When cubic AcB6 (space group Pm-3m) is calculated with r2SCAN meta-GGA, the volume is 10.6 Å3/atom.

When tetragonal Fe4RuRh3 (space group P4/mmm) is calculated with r2SCAN meta-GGA, the volume is 13.5 Å3/atom.

We ran r2SCAN+U+rVV10 on tetragonal Rb2MoBr6 (space group P4/mnc) and found that its volume is 31.9 Å3/atom.

When La2Ru (space group R-3m) is calculated with r2SCAN+rVV10, the volume is 29.9 Å3/atom.

We ran r2SCAN+rVV10 on Ba2BiInTe5 (space group Cmc21) and found that its volume is 36.8 Å3/atom.

We ran r2SCAN+rVV10 on monoclinic CdP8Te (space group Pc) and found that its volume is 23.3 Å3/atom.

When tetragonal K2TaTlPo4 (space group I-42m) is calculated with r2SCAN+rVV10, the volume is 38.8 Å3/atom.

When orthorhombic Ca2Ir2Ge (space group Immm) is calculated with r2SCAN meta-GGA, the volume is 20.4 Å3/atom.

When tetragonal Ba2CoO3 (space group P4/nmm) is calculated with r2SCAN+U, the volume is 17.3 Å3/atom.

We ran HSEsol on Sn5S2I6 (space group C2/m) and found that its volume is 33.4 Å3/atom.

We ran r2SCAN meta-GGA on orthorhombic Mn2RuPd7Pt2 (space group Cmmm) and found that its volume is 14.9 Å3/atom.

We ran r2SCAN meta-GGA on hexagonal Th2Os3Ir3Si4 (space group P6/mmm) (spin-paired calculation) and found that its volume is 16.6 Å3/atom.

When tetragonal BeGaBS4 (space group I-4) is calculated with HSEsol, the volume is 16.5 Å3/atom.

We ran r2SCAN+rVV10 on triclinic NaH2S2O7F (space group P-1) and found that its volume is 12.9 Å3/atom.

We ran DFT (PBE) on rhombohedral BaHf(BO3)2 (space group R-3c) and found that its volume is 13.4 Å3/atom. Measurements on BaHf(BO3)2 (R3c) find a volume of 13.00 Å³/atom (295 K, diffraction).

We ran DFT (PBE) on trigonal Sn2(BO3)Br (space group P-3c1) and found that its volume is 20.3 Å3/atom.